First-principles data

With AFQMC on the volume (with the RPA's size correction), we obtain for CeThO4 [I41/amd] a bulk modulus by AFQMC of 207 GPa, a volume by AFQMC of 13.91 Å³ per atom and a correction by AFQMC to the volume of -0.9 %.

With AFQMC on the volume (with the RPA's size correction), we obtain for Ca5ZnO6 [C2/m] a bulk modulus by AFQMC of 128 GPa, a volume by AFQMC of 13.14 Å³ per atom and a correction by AFQMC to the volume of 0.5 %.

With AFQMC on the volume (with the RPA's size correction and r2SCAN's curve), we obtain for cubic scandium mononitride a bulk modulus by AFQMC of 227 GPa and a volume by AFQMC of 11.32 Å³ per atom. When ScN (Fm-3m) is measured, the bulk modulus is 221 GPa (powder, synchrotron XRD in a diamond anvil cell to 53.9 GPa) and the volume is 11.46 Å³/atom (diffraction).

With AFQMC on the volume (with the RPA's size correction), we obtain for luzonite Ga3AlAs4 [P-43m] a bulk modulus by AFQMC of 80 GPa, a volume by AFQMC of 22.63 Å³ per atom and a correction by AFQMC to the volume of -0.7 %.

With AFQMC on the volume (with the RPA's size correction), we obtain for YAl3O6 [C2/c] a bulk modulus by AFQMC of 158 GPa, a volume by AFQMC of 10.69 Å³ per atom and a correction by AFQMC to the volume of 0.3 %.

With AFQMC on the volume (with the RPA's size correction and r2SCAN's curve), we obtain for Ca3PN [Pm-3m] a bulk modulus by AFQMC of 66 GPa and a volume by AFQMC of 20.95 Å³ per atom. When Ca3PN (Pm-3m) is measured, the volume is 21.16 Å³/atom (diffraction).

With AFQMC on the volume (with the RPA's size correction), we obtain for Ag2CuPS4 [I-4] a bulk modulus by AFQMC of 69 GPa, a volume by AFQMC of 19.92 Å³ per atom and a correction by AFQMC to the volume of 0.0 %.

With AFQMC on the volume (with the RPA's size correction), we obtain for K5AgO2S [P4/mmm] a bulk modulus by AFQMC of 27 GPa, a volume by AFQMC of 27.40 Å³ per atom and a correction by AFQMC to the volume of 1.4 %.